Calculated properties

When r-BN (space group R3m) (-2% uniaxial strain along [11-20]) is calculated with rev-vdW-DF2, the atomic volume is 8.8 Å³ per atom. Measurements on unstrained BN (F-43m) find a volume of 5.91 Å³/atom (diffraction). We ran DFT-HSE06 on LiZn2GaSe4 (space group I-42m) and found that its atomic volume is 23.1 Å³ per atom.